r2SCAN predicts that KFe$_2$BiAs in No. 107 (+1.5% biaxial strain parallel to (100)) has a density of states N(E) averaged over approximately E$_F$ ± 0.2 eV of 0.451 states/eV per atom, a spin polarisation near the Fermi level of -0.29 % and a maximum spin magnetic moment on a single atom of 2.351 μ_B.

r2SCAN gives diamond-structure Pb in No. 227 a density of states N(E) averaged over approximately E$_F$ ± 0.2 eV of 0.250 states/eV per atom, a ⟨v$_F$⟩ of 8.793 10⁵ m/s, a G$_{VRH}$ of 9.66 GPa, an E$_{Hill}$ of 26.19 GPa, an elastic stiffness c11 of 37.67 GPa and an elastic stiffness c12 of 26.33 GPa. In the lab, Pb (Fm-3m) shows a shear modulus of 5.59 GPa (293 K, typical value) and a Young's modulus of 16 GPa (thin rod).

optB88-vdW predicts that fcc Au has a density of states N(E) averaged over approximately E$_F$ ± 0.2 eV of 0.292 states/eV per atom, a ⟨v$_F$⟩ of 13.27 10⁵ m/s, a G$_{VRH}$ of 16.93 GPa, an E$_{Hill}$ of 48.88 GPa, an elastic stiffness c11 of 156.6 GPa and an elastic stiffness c12 of 137.4 GPa. Experimentally, Au (Fm-3m) has a shear modulus of 27 GPa (polycrystal, pure, annealed), a Young's modulus of 78 GPa (fcc), a C11 of 192.3 GPa (single crystal, 300 K, adiabatic) and a C12 of 157 GPa (fcc).

LDA predicts that CoVS4 in Cmmm has a density of states N(E) averaged over approximately E$_F$ ± 0.2 eV of 0.637 states/eV per atom.

r2SCAN predicts that FeB in No. 62 has a density of states N(E) averaged over approximately E$_F$ ± 0.2 eV of 0.604 states/eV per atom, a spin polarisation near the Fermi level of -32.26 % and a maximum spin magnetic moment on a single atom of 1.891 μ_B. When it is measured, the ordered moment is 1.1 μB (for Fe, 4 K, magnetisation).

PBE gives NbV in No. 65 a density of states N(E) averaged over approximately E$_F$ ± 0.2 eV of 1.605 states/eV per atom and a ⟨v$_F$⟩ of 3.988 10⁵ m/s.

LDA predicts that AlB2-type LuB$_2$ has a density of states N(E) averaged over approximately E$_F$ ± 0.2 eV of 0.290 states/eV per atom and a ⟨v$_F$⟩ of 6.862 10⁵ m/s.

r²SCAN+rVV10 predicts that PbVNAs in No. 156 has a density of states N(E) averaged over approximately E$_F$ ± 0.2 eV of 0.409 states/eV per atom, a ⟨v$_F$⟩ of 6.629 10⁵ m/s, a spin polarisation near the Fermi level of 24.54 % and a maximum spin magnetic moment on a single atom of 1.377 μ_B.

LDA gives MoVS$_2$Se$_2$ in No. 156 (-2.4% biaxial strain parallel to (0001)) (remark: doubtful: the average over energy may be far from the value at the Fermi level itself, and can even change the other way) a density of states N(E) averaged over approximately E$_F$ ± 0.2 eV of 0.454 states/eV per atom and a spin polarisation near the Fermi level of -8.58 %.

r2SCAN predicts that WMoN$_2$ in No. 164 (+1.2% biaxial strain parallel to (0001)) has a density of states N(E) averaged over approximately E$_F$ ± 0.2 eV of 0.418 states/eV per atom and a ⟨v$_F$⟩ of 7.582 10⁵ m/s.

PBE gives a sheet of TiSTe (+2% biaxial strain in its plane) (remark: doubtful) a density of states N(E) averaged over approximately E$_F$ ± 0.2 eV of 0.360 states/eV per atom.

PBEsol predicts that AuAgSn$_2$ in No. 164 has a density of states N(E) averaged over approximately E$_F$ ± 0.2 eV of 0.345 states/eV per atom and a ⟨v$_F$⟩ of 10.92 10⁵ m/s.

PBE gives In$_2$TeO in No. 166 a density of states N(E) averaged over approximately E$_F$ ± 0.2 eV of 0.357 states/eV per atom and a ⟨v$_F$⟩ of 4.897 10⁵ m/s.

PBEsol gives NaLiTe2 in P63/mmc (-0.75% biaxial strain in the (0001) plane) (remark: doubtful) a density of states N(E) averaged over approximately E$_F$ ± 0.2 eV of 0.069 states/eV per atom.

PBEsol gives CoPd in No. 166 a density of states N(E) averaged over approximately E$_F$ ± 0.2 eV of 1.165 states/eV per atom, a ⟨v$_F$⟩ of 3.407 10⁵ m/s, a spin polarisation near the Fermi level of -74.61 % and a maximum spin magnetic moment on a single atom of 1.969 μ_B. Experimentally, CoPd (phase not stated) has an ordered moment of 2 μB (for Co, neutron diffraction).

revTPSS predicts that AuInSn2 in P4mm (remark: doubtful: the k-mesh, or the interpolation on it, may be too coarse) has a density of states N(E) averaged over approximately E$_F$ ± 0.2 eV of 0.456 states/eV per atom and a ⟨v$_F$⟩ of 8.082 10⁵ m/s.

PBEsol predicts that AgCu$_4$PdSn$_2$ in No. 160 has a density of states N(E) averaged over approximately E$_F$ ± 0.2 eV of 0.280 states/eV per atom.

LDA gives Hf$_2$InC MAX phase a density of states N(E) averaged over approximately E$_F$ ± 0.2 eV of 0.249 states/eV per atom.

PW91 predicts that RbScCuN$_2$ in No. 115 (applied [100]–[001] shear of +1.8%) has a density of states N(E) averaged over approximately E$_F$ ± 0.2 eV of 0.699 states/eV per atom and a maximum spin magnetic moment on a single atom of 0.002 μ_B.

rev-vdW-DF2 gives MoReS$_4$ in No. 187 (under 0.5 GPa pressure) a density of states N(E) averaged over approximately E$_F$ ± 0.2 eV of 0.605 states/eV per atom.

rev-vdW-DF2 gives BaZrO$_2$ in No. 160 (uniaxial [0001] strain of -3%, laterally clamped) (remark: doubtful) a density of states N(E) averaged over approximately E$_F$ ± 0.2 eV of 0.363 states/eV per atom.

LAK gives Ti2CGe MAX phase in P63/mmc (+3% uniaxial strain along [0001], other dimensions held) (remark: doubtful) a density of states N(E) averaged over approximately E$_F$ ± 0.2 eV of 0.399 states/eV per atom.

LAK gives AgAl in No. 65 a density of states N(E) averaged over approximately E$_F$ ± 0.2 eV of 0.232 states/eV per atom and a ⟨v$_F$⟩ of 11.21 10⁵ m/s.

PBE predicts that NbMoRu$_6$ in No. 123 (+2% biaxial strain parallel to (001)) has a density of states N(E) averaged over approximately E$_F$ ± 0.2 eV of 1.101 states/eV per atom, a strain-induced change in total energy of 13.10 meV atom⁻¹ and a half-trace of the in-plane stress tensor (compression negative) of 7.073 GPa.

PBE gives LiLaRu$_2$O$_6$ in No. 123 (under 20 GPa pressure) a density of states N(E) averaged over approximately E$_F$ ± 0.2 eV of 0.650 states/eV per atom.

rev-vdW-DF2 predicts that Pt3PdGe2Si2 in Pm (-1.6% uniaxial strain along [100]) has a density of states N(E) averaged over approximately E$_F$ ± 0.2 eV of 0.256 states/eV per atom.

optB88-vdW gives TaNiAl$_2$ in No. 139 (under 1.5 GPa pressure) a density of states N(E) averaged over approximately E$_F$ ± 0.2 eV of 0.862 states/eV per atom and a ⟨v$_F$⟩ of 2.588 10⁵ m/s.

PBE predicts that rutile-type IrO$_2$ (-0.8% [100] uniaxial strain) has a density of states N(E) averaged over approximately E$_F$ ± 0.2 eV of 0.510 states/eV per atom, a strain-induced change in total energy of 0.256 meV atom⁻¹ and a uniaxial stress σ (positive in tension) of -0.824 GPa.

PBE+D3(BJ) predicts that ScVSe2Te2 in P-6m2 (+2% biaxial strain in the (0001) plane) has a density of states N(E) averaged over approximately E$_F$ ± 0.2 eV of 0.579 states/eV per atom, a spin polarisation near the Fermi level of -23.49 %, a maximum spin magnetic moment on a single atom of 0.925 μ_B, a strain-induced change in total energy of 5.313 meV atom⁻¹ and a half-trace of the in-plane stress tensor (compression negative) of 1.864 GPa.

r2SCAN gives ReMoS$_2$Se$_2$ in No. 6 a density of states N(E) averaged over approximately E$_F$ ± 0.2 eV of 0.440 states/eV per atom.

PBE predicts that Ni$_3$Ag$_3$Bi$_2$ in No. 6 has a density of states N(E) averaged over approximately E$_F$ ± 0.2 eV of 0.602 states/eV per atom.

r2SCAN gives AgCuPdSn in Pm (-1.2% biaxial strain in the (100) plane) a density of states N(E) averaged over approximately E$_F$ ± 0.2 eV of 0.332 states/eV per atom, a strain-induced change in total energy of 2.299 meV atom⁻¹ and a half-trace of the in-plane stress tensor (compression negative) of -1.853 GPa.